| Compound | Symmetry | Case | experimental value | Functional | Remark | Result |
|---|---|---|---|---|---|---|
| Sc3CAs | Cmcm | - | - | DFT (r2SCAN) | - | electronic density of states near the Fermi level (within about 0.4 eV) 0.664 states/eV per atom |
| cubic LaMn<sub>7</sub>O<sub>12</sub> | - | - | LaMn7O12 (monoclinic quadruple perovskite I2/m, C2/m): ordered moment 3.86 μB (for Mn, 1.5 K, neutron powder diffraction) | OFR2 | - | electronic density of states near the Fermi level (within about 0.4 eV) 0.221 states/eV per atom; DOS spin polarization near E<sub>F</sub> 50.53 %; largest local spin magnetic moment μ<sub>spin</sub> 3.818 μ_B |
| Y<sub>8</sub>ON<sub>3</sub> | C222, no. 21 | - | - | DFT (LDA) | - | electronic density of states near the Fermi level (within about 0.4 eV) 0.836 states/eV per atom |
| ordered NbWSe<sub>3.5</sub>Te<sub>0.5</sub> | P1, no. 1 | As<sub>Se</sub> (site 3 of 7), sublattice concentration 1/14 | - | r²SCAN+D3(BJ) | - | electronic density of states near the Fermi level (within about 0.4 eV) 0.461 states/eV per atom |
| NbIrCo<sub>4</sub> | F-43m, no. 216 | Ni<sub>Co</sub>, sublattice concentration 1/16 | - | hybrid DFT (HSE06) | doubtful: the run may have ended in a false, metastable or unconverged electronic or spin state | electronic density of states near the Fermi level (within about 0.4 eV) 0.304 states/eV per atom; DOS spin polarization near E<sub>F</sub> -50.28 % |
| MgGa<sub>6</sub>Al | P4/mmm, no. 123 | Vac<sub>Al</sub><sup>×</sup>, 32-atom simulation cell | - | r²SCAN+SOC | - | electronic density of states near the Fermi level (within about 0.4 eV) 0.350 states/eV per atom |
| VNbO<sub>4</sub> | I-4m2, no. 119 | P<sub>O</sub> (next to 1 Nb and 2 V), sublattice concentration 1/20 | - | DFT (PBEsol) | doubtful: the average over energy may be far from the value at the Fermi level itself, and can even change the other way | electronic density of states near the Fermi level (within about 0.4 eV) 0.392 states/eV per atom |
| W<sub>2</sub>Ru<sub>3</sub>Ir<sub>3</sub> | Pm, no. 6 | - | - | OFR2 | - | electronic density of states near the Fermi level (within about 0.4 eV) 0.548 states/eV per atom |
| CaScPt<sub>2</sub>Ga<sub>2</sub> | P-3m1, no. 164 | - | - | DFT (PBEsol) | - | electronic density of states near the Fermi level (within about 0.4 eV) 0.588 states/eV per atom |
| Ti<sub>4</sub>Zn | I4/mmm, no. 139 | Vac<sub>Ti</sub><sup>×</sup> (next to 12 Ti), 25-atom simulation cell | - | DFT (LDA) | - | electronic density of states near the Fermi level (within about 0.4 eV) 1.270 states/eV per atom |
| LaY<sub>3</sub>Au<sub>2</sub> | P4/mmm, no. 123 | - | - | SOGGA | - | electronic density of states near the Fermi level (within about 0.4 eV) 1.006 states/eV per atom |
| ZrTi<sub>5</sub>C<sub>6</sub> | P4/mmm, no. 123 | - | - | DFT (PBEsol) | - | electronic density of states near the Fermi level (within about 0.4 eV) 0.161 states/eV per atom |
| La<sub>6</sub>Bi<sub>2</sub>AsTe<sub>3</sub> | P-1, no. 2 | Pb<sub>Bi</sub>, sublattice concentration 1/6 | - | TM | - | electronic density of states near the Fermi level (within about 0.4 eV) 0.434 states/eV per atom |
| A15 Ti<sub>3</sub>Au | - | Zr<sub>Au</sub>, 25% Zr doping | - | DFT (r2SCAN) | - | electronic density of states near the Fermi level (within about 0.4 eV) 1.204 states/eV per atom |
| La<sub>5</sub>Pd<sub>2</sub>Ga | Fmmm, no. 69 | Vac<sub>La</sub><sup>×</sup> (14-fold site), 32-atom simulation cell | - | DFT (PBEsol) | - | electronic density of states near the Fermi level (within about 0.4 eV) 1.107 states/eV per atom |
| ZrNi<sub>4</sub>In | F-43m, no. 216 | Al<sub>In</sub>, sublattice concentration 1/4 | - | DFT (r2SCAN) | - | electronic density of states near the Fermi level (within about 0.4 eV) 0.792 states/eV per atom |
| Pt4S2Se3Te3 | Pm | neutral Pt vacancy (site 2 of 4), 24-atom cell | - | DFT (LDA) | - | electronic density of states near the Fermi level (within about 0.4 eV) 0.359 states/eV per atom |
| perovskite Ti<sub>3</sub>AlC | - | As<sub>Al</sub>, 14.3% As doping | - | hybrid DFT (HSE06) | - | electronic density of states near the Fermi level (within about 0.4 eV) 0.493 states/eV per atom |
| MoCr<sub>4</sub>Pt | F-43m, no. 216 | - | - | DFT (PBEsol) | - | electronic density of states near the Fermi level (within about 0.4 eV) 0.935 states/eV per atom |
| ZrNbSn<sub>2</sub>Te<sub>8</sub> | Pm, no. 6 | - | - | DFT (LDA) | - | electronic density of states near the Fermi level (within about 0.4 eV) 0.505 states/eV per atom |
| Mo5RuIrAl | #25 | neutral antisite Mo on the Ru sublattice, 32-atom cell | - | DFT (r2SCAN) | - | electronic density of states near the Fermi level (within about 0.4 eV) 0.623 states/eV per atom |
| MnPdP | P-62m, no. 189 | Vac<sub>Mn</sub><sup>×</sup>, 27-atom simulation cell | - | DFT (PBEsol) | - | electronic density of states near the Fermi level (within about 0.4 eV) 0.621 states/eV per atom; DOS spin polarization near E<sub>F</sub> -39.45 %; net magnetic moment of the simulation cell (spin only) 15.49 μ_B; largest local spin magnetic moment μ<sub>spin</sub> 2.272 μ_B |
| Ti<sub>2</sub>S<sub>3</sub> | P-31c, no. 163 | S<sub>i</sub><sup>×</sup>, 40-atom simulation cell | - | GFN1-xTB (tight binding) | - | electronic density of states near the Fermi level (within about 0.4 eV) 2.273 states/eV per atom |
| Ce<sub>2</sub>TeSeCl<sub>2</sub> | P4mm, no. 99 | - | - | DFT (PBEsol) | - | electronic density of states near the Fermi level (within about 0.4 eV) 2.457 states/eV per atom; DOS spin polarization near E<sub>F</sub> 87.96 %; largest local spin magnetic moment μ<sub>spin</sub> 0.953 μ_B; mixing enthalpy with respect to P4/nmm CeTeCl and P4/nmm CeSeCl 26.81 meV/atom |